Q: What does MACE-MPA-0 (machine-learned potential) give for ZrWCoSi<sub>2</sub> (zirconium tungsten cobalt silicide) (space group I-4m2) (+1.5% equibiaxial strain in (001))?
A: The average volume per atom is 15.6 Å³/atom.

Q: What does r²SCAN give for YGaI<sub>2</sub>Cl<sub>2</sub> (space group P-1) (-1% equibiaxial strain in (001))?
A: The m<sub>h</sub>* (harmonic average over directions) is 0.756 m_0.

Task: estimate the r²SCAN+D3(BJ) result for C<sub>5</sub>H<sub>8</sub>F<sub>4</sub>N<sub>2</sub>O (space group C2/c).
Answer: lattice parameter along the a axis 10.12 Å, unit cell dimension b 10.52 Å, unit-cell parameter c 6.787 Å, D<sub>calc</sub> 1.802 g/cm3, mean NN distance 1.228 Å and cell angle beta (conventional cell) 106.2 degrees
As measured, it has a = 10.33, b = 10.607, c = 6.864 Å (93 K, on the paper's own axes).

Task: estimate the GGA-PBEsol result for HgBr3 (space group C2).
Answer: m<sub>h</sub>* (harmonic average over directions) 1.792 m_0

Q: What does r²SCAN+D3(BJ) give for HfTi<sub>2</sub>Se<sub>6</sub> (hafnium titanium selenide) (space group P-31c)?
A: The density of electronic states g(E) within roughly 0.4 eV on either side of the Fermi level is 0.236 states/eV per atom and the relative energy vs. the P-31m ordering with 67% heteroatomic pairs is -0.315 meV atom⁻¹.

Task: estimate the HSE06 result for tetragonal Ba₂IrHgN (space group P4/mmm).
Answer: density of electronic states g(E) within roughly 0.2 eV on either side of the Fermi level 0.400 states/eV per atom

Task: estimate the r²SCAN result for Mo<sub>6</sub>Co<sub>7</sub> mu phase.
Answer: net spin moment 0.88 μB per atom

Q: What does r²SCAN give for Sc<sub>2</sub>InS (scandium indium sulfide) (space group R-3m)?
A: The average volume per atom is 20.9 Å³/atom.

Q: What does r²SCAN give for KBa<sub>2</sub>O<sub>6</sub>I (space group R-3) (-0.8% uniaxial strain parallel to [11-20])?
A: The average volume per atom is 16.3 Å³/atom.

Q: What does LDA give for Nb<sub>4</sub>Fe<sub>5</sub>Ge (niobium iron germanide) (space group P4/mmm)?
A: The net spin moment is 0.39 μB per atom.

Task: estimate the r²SCAN result for intermetallic V<sub>4</sub>Pd<sub>5</sub>Pt<sub>3</sub> (space group C2).
Answer: density of electronic states g(E) within roughly 0.4 eV on either side of the Fermi level 0.758 states/eV per atom

Task: estimate the r²SCAN+rVV10 result for Co<sub>3</sub>AgPd<sub>2</sub>Sb<sub>6</sub> (cobalt silver palladium antimonide) (space group R-3).
Answer: average volume per atom 18.7 Å³/atom

Task: estimate the LDA result for tungsten sulfide tetrabromide (WSBr<sub>4</sub>) (space group P-1) (remark: doubtful).
Answer: m<sub>h</sub>* (harmonic average over directions) 3.415 m_0

Q: What does rev-vdW-DF2 give for Fe<sub>2</sub>InGa<sub>3</sub>Se<sub>8</sub> (iron indium gallium selenide) (space group C2) (ISPIN = 1) (remark: doubtful: it includes the strain energy of another functional's geometry)?
A: The relative energy vs. the run started from ferromagnetic order is 937.4 meV per Fe atom.

Q: What does r²SCAN+rVV10 give for W<sub>2</sub>CrTe<sub>4</sub>Se<sub>2</sub> (space group P3m1) (FM spin arrangement)?
A: The average volume per atom is 24.8 Å³/atom.

Task: estimate the r²SCAN result for C15 LaOs2 (space group Fd-3m).
Answer: average volume per atom 19.2 Å³/atom
Experiment gives LaOs2 (Fd-3m) a volume of 19.29 Å³/atom (diffraction).

Task: estimate the LAK result for CaB<sub>2</sub>S<sub>4</sub> (space group Cccm).
Answer: theoretical bandgap energy 2.70 eV

Q: What does GGA-PBEsol give for intermetallic Nb<sub>3</sub>Mn<sub>5</sub>Co<sub>3</sub>Zn (space group P3m1)?
A: The net spin moment is 0.09 μB per atom.

Task: estimate the GGA-PBEsol result for Ni2Mo3O8 (space group P63mc) (+2% biaxial strain in the (0001) plane) (remark: doubtful: this method may have relaxed the cell to another structure than the given one).
Answer: density of electronic states g(E) within roughly 0.4 eV on either side of the Fermi level 0.420 states/eV per atom, degree of spin polarisation around E<sub>F</sub> -32.53 %, highest spin moment of any atom 1.453 μB, ΔE vs. the undeformed cell 9.455 meV atom⁻¹ and mean in-plane normal stress in the tension-positive convention 6.875 GPa
When unstrained Ni2Mo3O8 (hexagonal, polar honeycomb M2Mo3O8 type, P63mc) is measured, the ordered moment is 1.47 μB (single crystal, for Ni, 2 K, single-crystal neutron diffraction).

Task: estimate the LDA (VWN) result for CoNi2 (space group P-3m1).
Answer: net spin moment 0.95 μB per atom

Task: estimate the HSE06 result for ZrNiGe (zirconium nickel germanide) (space group P4/nmm).
Answer: theoretical bandgap energy 0.00 eV

Q: What does MACE-MPA-0 (machine-learned potential) give for MgBeZn<sub>2</sub>Se<sub>4</sub> (magnesium beryllium zinc selenide) (space group Ama2)?
A: The G<sub>H</sub> is 26.92 GPa, the Hill-averaged Young's modulus is 70.12 GPa, the highest Γ-point phonon frequency of the simulation cell is 478.1 cm-1, the relative energy vs. I-42m ordering is 6.431 meV atom⁻¹, the polycrystalline Poisson's ratio ν (Hill average) is 0.302 and the polycrystalline longitudinal elastic wave velocity v<sub>l</sub> is 4.667 km s⁻¹.

Task: estimate the GGA-PBEsol result for CrFeIr2 (space group Pmmm) (remark: doubtful: it relaxed to a cell whose proportions differ from the given one's by over 8%).
Answer: average volume per atom 12.7 Å³/atom

Task: estimate the HSE06 result for trimagnesium diarsenide (Mg<sub>3</sub>As<sub>2</sub>) (space group C2/m).
Answer: average volume per atom 21.7 Å³/atom
When Mg3As2 (Pn-3m) is measured, the volume is 22.70 Å³/atom (diffraction).

Q: What does MACE-MPA-0+D3(BJ) (machine-learned potential) give for TlSeS (space group P21/c) (at 1.5 GPa)?
A: The average volume per atom is 26.5 Å³/atom.

Task: estimate the r²SCAN result for intermetallic CrNi<sub>3</sub>Al<sub>2</sub> (space group Cmmm) (parallel magnetic moments) (remark: doubtful).
Answer: average volume per atom 11.9 Å³/atom

Q: What does r²SCAN give for intermetallic Nb<sub>3</sub>MoRu<sub>2</sub> (space group P4/mmm) (+0.75% uniaxial strain parallel to [001])?
A: The average volume per atom is 16.2 Å³/atom.

Task: estimate the LDA result for Hg<sub>2</sub>Sn<sub>2</sub>S<sub>3</sub>Te (space group Cm) (remark: doubtful: it includes the strain energy of another functional's geometry).
Answer: formation energy -0.31 eV/atom

Q: What does LDA give for PbMgPF (space group P4/nmm)?
A: The G<sub>H</sub> is 26.43 GPa, the Hill-averaged Young's modulus is 69.69 GPa, the elastic stiffness constant C<sub>11</sub> is 121.9 GPa, the elastic stiffness constant C<sub>12</sub> is 42.46 GPa and the elastic stiffness constant C<sub>13</sub> is 47.08 GPa.

Task: estimate the AM05 result for MgAlBr<sub>6</sub> (magnesium aluminum bromide) (space group Fm-3m) (remark: without LO-TO splitting).
Answer: highest phonon wavenumber at q = 0 (without LO–TO splitting) 273 cm-1

Task: estimate the GGA-PBEsol result for ZrPtSi (zirconium platinum silicide) (space group Pnma) (+3.6% uniaxial strain parallel to [100]).
Answer: average volume per atom 16.3 Å³/atom
In the lab, unstrained ZrPtSi (Pnma) shows a volume of 16.17 Å³/atom (295 K, diffraction).

Task: estimate the GGA-PBEsol result for PtCuF4 (space group Immm) (remark: doubtful).
Answer: density of electronic states g(E) within roughly 0.2 eV on either side of the Fermi level 0.520 states/eV per atom